Computed values

compound	space group	system	experiment	method	remark	result
half-Heusler IrMnSb	F-43m	+1.5% biaxial strain in the (111) plane	unstrained IrMnSb (C1_b half-Heusler, F-43m): saturation moment per atom = 1.27 μB	PBEsol	-	magnetic moment 1.01 μB per atom
W₃MoGeSi₇	Pm	-3% biaxial strain in the (010) plane, other dimensions held	-	r2SCAN	-	mean distance to the nearest neighbour 2.521 Å; shortest distance from Ge to its first shell of neighbours 2.549 Å; longest distance from Ge to its first shell of neighbours 2.623 Å
AgZn	Pm-3m	on the lattice of AgCd	-	PET-OMat-S (machine-learned potential)	-	bulk modulus 26 GPa
Sb2S3	C2/m	-1.5% biaxial strain in the (001) plane	unstrained Sb2S3 (Pnma): smallest direct gap = 1.72 eV (single crystal, optical absorption)	vdW-DF-C09	-	calculated smallest direct gap 0.439 eV
Ba₃PbO	Pm3̄m	on the lattice of Sr3PbO	-	SevenNet-l3i5 (machine-learned potential)	-	shear modulus (Hill average) 21.31 GPa; Young's modulus (Hill average) 59.10 GPa; elastic constant C11 123.2 GPa; elastic constant C12 68.98 GPa; elastic constant C44 18.12 GPa; Poisson's ratio (Hill average) 0.387
CsGdZnSe3	Cmcm	-	a = 4.168 Å (153 K, on the paper's own axes)	PBE+U	-	lattice constant a 4.227 Å; lattice constant b 16.28 Å; lattice constant c 11.14 Å
bismuth tellurium chloride	-	2D slab, +1.6% uniaxial strain along a shortest lattice vector	-	SCAN	-	energy relative to the unstrained cell 0.796 meV/atom; uniaxial stress, positive in tension 0.369 N/m
Hf₆BSnSi	P6̄	-	-	PET-OMat-S (machine-learned potential)	-	volume 19.1 Å³ per atom
In₂AlN₂Sb	Imm2	-	-	PBEsol	-	density 5.976 g/cm³; mean distance to the nearest neighbour 2.162 Å; lattice constant a 3.349 Å; lattice constant b 3.958 Å; lattice constant c 17.04 Å; mean distance from the N site to its 4 nearest neighbours 2.140 Å
Ca₄NiMoO₈	Cmmm	-	-	PBE+U	-	largest spin moment on one atom 1.770 μB
NaBiSTe	Pmm2	-	-	PBE	-	volume 28.6 Å³ per atom
In₃Al₂P₅	R3m	+1.6% uniaxial strain along [0001]	-	GFN1-xTB (tight binding)	-	volume 24.6 Å³ per atom
aluminium arsenide	F4̄3m	on the lattice of AlP	unstrained AlAs (zinc blende, F-43m): highest zone-centre phonon = 363 cm⁻¹ (Raman)	RPBE+D4	without LO-TO splitting	highest zone-center phonon 418 cm⁻¹
alpha-dimagnesium silicate	-	-	band gap = 8.8 eV (forsterite)	HSE06@PBE	-	calculated band gap 6.74 eV
MoRu₃	Pm3̄m	-	-	PBE	-	bulk modulus 303 GPa
hexagonal cadmium monosulfide	-	-	CdS (F-43m): highest zone-centre phonon = 246 cm⁻¹ (film, 4.1 nm, 100 K, in situ resonant Raman)	Stillinger-Weber (force field)	without LO-TO splitting	highest zone-center phonon 383 cm⁻¹